Simulation summary

rhombohedral NiCd6 (R-3); DFT (r2SCAN); volume: 19.1 Å³/atom
monoclinic C6H4Br2O2S (Pc), under biaxial strain of -1% in the (001) plane; PET-MAD-S 1.6+D3(BJ) (machine-learned potential); volume: 13.5 Å³/atom
orthorhombic Mo13Zr3 (Amm2); DFT (r2SCAN); volume: 16.6 Å³/atom
L12 Ir3Ti (Pm-3m), at 6 GPa; PET-OMat-S (machine-learned potential); volume: 14.3 Å³/atom; vs experiment: Ir3Ti (Pm-3m) at ambient pressure: volume = 14.36 Å³/atom (diffraction)